Computed values

With optB88-vdW, we obtain for γ-triphosphorus pentanitride (-2.4% uniaxial strain along [001]) a volume of 9 Å³/atom. Experiment gives unstrained P3N5 (Imm2) a volume of 9.25 Å³/atom (diffraction).

Calculations on trigonal Pb₃Zn₃STe₅ [#156] with DFT-r2SCAN yield an energy of formation of -0.4 eV/atom.

With DFT (LDA), we obtain for tetragonal LaAlSi [#109] (-2.4% biaxial strain in the (001) plane) a strain normal to the (001) plane of 1.397 %.

Calculations on tetragonal WCrCN [#119] (at 4 GPa) with DFT-PBE yield a density of states within about 0.2 eV of the Fermi level of 0.605 states/eV per atom, a spin polarisation near the Fermi level of 20.73 % and a largest spin moment on one atom of 2.183 μB.

With DFT-PBE, we obtain for orthorhombic KLaSn₂O₆ [#38] a density of 6.118 g/cm³, a mean distance to the nearest neighbour of 2.210 Å, a lattice constant a of 8.267 Å, a lattice constant b of 5.795 Å, a lattice constant c of 5.795 Å and a mean distance from the Sn site to its 6 nearest neighbours of 2.071 Å.

With SevenNet-0 (machine-learned potential), we obtain for tetragonal ordered SrHf₀.₅Zr₀.₅O₃ [#87] a lowest optical phonon at the zone centre (negative if imaginary) of -82.90 cm⁻¹.

With PET-OMat-S (machine-learned potential), we obtain for orthorhombic Ni₆GaBi [#25] (+4.5% biaxial strain in the (010) plane) an energy relative to the unstrained cell of 30.44 meV/atom and a mean in-plane stress, positive in tension of 8.788 GPa.

Calculations on TiSnS4 [P-3m1] with GW (G0W0 from PBE) yield a computed band gap of 1.1 eV.